Calculated properties

IrCo (R-3m), -2.4% biaxial strain in the (0001) plane by DFT-PBE → net magnetization 0.0 Bohr magnetons per atom
Ti2Pt2SiGe (P-4m2), +1.6% (001) biaxial strain, out-of-plane dimension fixed by DFT-PBE (remark: doubtful) → electron effective mass 0.55 m₀
AgRu (P-6m2) by DFT-PBEsol → E_f 0.6 eV/atom
InGa3N4 (Pm), +2% uniaxial strain along [010], other dimensions held by SCAN → calculated lowest direct bandgap 1.233 eV [measured: In0.25Ga0.75N (alloy, wurtzite, P63mc): band gap 2.71 eV (film, spectroscopic ellipsometry)]